1. PrN(100) (Fm-3m)/BaTiO3(100) (Amm2) heterointerface: r²SCAN+rVV10 with HSE06 band edges (remark: 4f levels left out) valence band discontinuity ΔEv (positive if higher in PrN) 2.27 eV, conduction band discontinuity ΔEc (positive if higher in PrN) -0.825 eV
2. bismuth monotelluride (P-3m1): r²SCAN+rVV10 volume 35.1 Å³ per atom; vs lab value: volume 33.89 Å³/atom (diffraction)
3. SiS2(100) (Ibam)/AlN(11-20) (P63mc) heterointerface: r²SCAN+rVV10 with HSE06 band edges valence band discontinuity ΔEv (positive if higher in SiS2) -0.854 eV, conduction band discontinuity ΔEc (positive if higher in SiS2) -2.62 eV
4. HfNBr on WSi2N4: r²SCAN+rVV10 with HSE06 band edges (remark: this method failed a lab check: barrier for holes) valence band discontinuity ΔEv (positive if higher in WSi2N4) 1.33 eV
5. PtO2(010) (Pnnm)/WSe2(0001) (P63/mmc) interface: r²SCAN+rVV10 work of separation W_sep 0.429 J/m², shortest interatomic distance across the interface 2.81 Å, interface dipole 2.17 eV
6. OsAl2(101) (I4/mmm)/Si(110) (Fd-3m) interface: r²SCAN+rVV10 work of separation W_sep 2.94 J/m², shortest interatomic distance across the interface 2.34 Å, interface dipole -0.665 eV
7. Pnma Ni2Si(001) on Ama2 Sr2GeSe4(010): r²SCAN+rVV10 with HSE06 band edges (remark: this method failed a lab check: a barrier's change between two metals on one substrate) Schottky barrier to the conduction band 0.701 eV, Schottky barrier to the valence band 1.93 eV
8. La2Si2O7(011) (P21/c)/Ge(110) (Fd-3m) interface: r²SCAN+rVV10 work of separation W_sep 0.605 J/m², shortest interatomic distance across the interface 1.91 Å, interface dipole -0.933 eV
9. Ti5Si3(10-10) (P63/mcm)/Bi4Si3O12(110) (I-43d) interface: r²SCAN+rVV10 (remark: this method failed a lab check: work of separation) work of separation W_sep 3.25 J/m²
10. BeSiN2(010) (Pna21)/AlTaO4(010) (Pbcn) interface: r²SCAN+rVV10 work of separation W_sep 2.98 J/m², shortest interatomic distance across the interface 1.72 Å, interface dipole 1.34 eV
11. Ia-3 Pr2O3(110) on Pnma GdScO3(100): r²SCAN+rVV10 work of separation W_sep 1.71 J/m², shortest interatomic distance across the interface 2.11 Å, interface dipole -1.76 eV
12. MgMoN2(10-10) (P63/mmc) with a Nb(110) (Im-3m) overlayer: r²SCAN+rVV10 with HSE06 band edges (remark: this method failed a lab check: a barrier's change between two metals on one substrate) Schottky barrier to the conduction band 1.30 eV, Schottky barrier to the valence band -0.0227 eV